Computed values

## HfZrGa2 [C2], -4.5% biaxial strain in the (100) plane
BEEF-vdW results
density of states within about 0.4 eV of the Fermi level: 0.620 states/eV per atom

## In2AsP [P4/mmm]
r2SCAN results
density of states within about 0.4 eV of the Fermi level: 0.437 states/eV per atom
energy relative to the P4/nmm order: 5.399 meV/atom

## Zr3NbGa2C2 [P-3m1], P-3m1 order with 17% unlike pairs
r2SCAN results
density of states within about 0.4 eV of the Fermi level: 0.337 states/eV per atom
energy relative to the P3m1 order: -0.210 meV/atom

## NbTe<sub>2</sub> [P-6m2], -3% uniaxial deformation along [1-100]
r²SCAN+D3(BJ) results
density of states within about 0.4 eV of the Fermi level: 0.745 states/eV per atom
energy relative to the unstrained cell: 6.783 meV/atom
uniaxial stress, positive in tension: -2.860 GPa

## Zr<sub>3</sub>Si<sub>5</sub>C<sub>6</sub>Ge<sub>2</sub> [P3m1]
r²SCAN-L results
density of states within about 0.4 eV of the Fermi level: 0.225 states/eV per atom

## AlIn [Pmmn]
WC results
remark: doubtful: the k-mesh, or the interpolation on it, may be too coarse
density of states within about 0.4 eV of the Fermi level: 0.436 states/eV per atom

## CrAu<sub>4</sub> [I4/m], magnetic configuration: parallel
HISS results
density of states within about 0.4 eV of the Fermi level: 0.249 states/eV per atom
spin polarisation near the Fermi level: 5.24 %
largest spin moment on one atom: 4.160 μB
measured: CrAu4 (Au4X structure, I4/m): ordered moment 3.2 μB (for Cr, literature magnetic measurement)

## Sr<sub>2</sub>ZrPdO<sub>6</sub> [P4/mmm], ordering with P4/mmm symmetry, 33% of pairs unlike
mBEEF results
density of states within about 0.4 eV of the Fermi level: 0.602 states/eV per atom

## Ti<sub>5</sub>Ni<sub>6</sub>Al [Immm]
HSE12 results
density of states within about 0.4 eV of the Fermi level: 0.445 states/eV per atom

## TaMoW<sub>2</sub>Co<sub>8</sub> [P3m1]
LAK results
remark: doubtful: the average over energy may be far from the value at the Fermi level itself, and can even change the other way
density of states within about 0.4 eV of the Fermi level: 1.342 states/eV per atom

## Ti<sub>2</sub>TaNb<sub>5</sub> [P4<sub>2</sub>/mmc], lattice fixed to that of Ti<sub>2</sub>TaMo<sub>5</sub>
r2SCAN results
density of states within about 0.4 eV of the Fermi level: 1.354 states/eV per atom

## Pt<sub>9</sub>AuSn<sub>2</sub> [P4/mmm], +2% (001) biaxial strain
HSEsol results
density of states within about 0.4 eV of the Fermi level: 0.621 states/eV per atom
mean in-plane stress, positive in tension: 2.777 GPa